r2SCAN meta-GGA predicts that Gd1 Ir3 Sb3 Zr2 [Imm2] has a bulk modulus B of 141 GPa.

r2SCAN meta-GGA gives Be3 Ru1 [P63/mmc] a bulk modulus B of 175 GPa.

DFT (PBE) predicts that α-NaOH [Cmcm] has a bulk modulus B of 19 GPa.

r2SCAN meta-GGA predicts that KB3CN2 [Amm2] has a bulk modulus B of 102 GPa.

r²SCAN+rVV10 gives Pa3Ir3Sb4 [I-43d] a bulk modulus B of 155 GPa.

r²SCAN+U predicts that NiMnRh2O6 [R3] has a bulk modulus B of 211 GPa.

r2SCAN meta-GGA gives WFeP [Pnma] a bulk modulus B of 306 GPa.

r2SCAN meta-GGA predicts that Ni4 Sc1 Sn1 [F-43m] has a bulk modulus B of 167 GPa.

r2SCAN meta-GGA gives As1 Se1 Th1 [P4/nmm] a bulk modulus B of 91 GPa.

r²SCAN+rVV10 gives As2 Cd1 Mg2 [Pm] a bulk modulus B of 59 GPa.

r2SCAN meta-GGA gives Ti2Nb4Al4C9 [R-3m] a bulk modulus B of 240 GPa.

r²SCAN+rVV10 predicts that Be2 Eu1 Ge2 Li2 [R-3m] has a bulk modulus B of 57 GPa.

DFT (PBE) predicts that Be2 Ce1 Co2 [I4/mmm] has a bulk modulus B of 117 GPa.

r²SCAN+rVV10 predicts that Ag1 I2 Tl1 [I4/mcm] has a bulk modulus B of 25 GPa.

r2SCAN meta-GGA predicts that Ti3Hg2Cd3B4 [P-6m2] has a bulk modulus B of 109 GPa.

r2SCAN meta-GGA gives C2 Gd7 Tl3 [Cmmm] a bulk modulus B of 68 GPa.

r2SCAN meta-GGA predicts that B1 Ir5 Ni1 Sc2 [I4mm] has a bulk modulus B of 247 GPa.

r2SCAN meta-GGA predicts that Cs1 I3 Li1 Rb1 [Cmcm] has a bulk modulus B of 12 GPa.

r2SCAN meta-GGA gives B4 Co1 Cr2 Ir2 [Cmmm] a bulk modulus B of 257 GPa.

r2SCAN meta-GGA gives LaGdSb4 [Cmc21] a bulk modulus B of 57 GPa.

DFT (PBE) gives B2 C1 Cu2 S2 [I4/m] (no spin) a bulk modulus B of 62 GPa.

r²SCAN+U gives Al3 Cr1 O6 [P-1] a bulk modulus B of 250 GPa.

r2SCAN meta-GGA gives cuprostibite (dicopper antimonide) a bulk modulus B of 102 GPa.

r2SCAN meta-GGA predicts that Mo1 N2 Ni1 [P63/mmc] has a bulk modulus B of 285 GPa.

r²SCAN+rVV10 predicts that natalyite (NaVSi2O6) has a bulk modulus B of 126 GPa. Experiment gives it a bulk modulus of 114.7 GPa (single crystal, single-crystal XRD in diamond-anvil cell to 11 GPa).

r2SCAN meta-GGA gives Au2 Pt1 Zn2 [I4/mmm] (no spin) a bulk modulus B of 158 GPa.

r2SCAN meta-GGA gives Fe2 Hf2 In1 [P4/mbm] a bulk modulus B of 118 GPa.

r2SCAN meta-GGA predicts that Co1 H1 Mn1 O4 [P21/m] has a bulk modulus B of 216 GPa.

r2SCAN meta-GGA predicts that Ag1 Mo1 Na1 O4 [Imma] has a bulk modulus B of 68 GPa.

r²SCAN+rVV10 gives Bi1 Hg1 Te3 Tl1 [Cmcm] a bulk modulus B of 30 GPa.

r2SCAN meta-GGA gives Na2MoO4 [I-42d] a bulk modulus B of 32 GPa.

r2SCAN meta-GGA gives VMoRe2 [Fm-3m] a bulk modulus B of 308 GPa.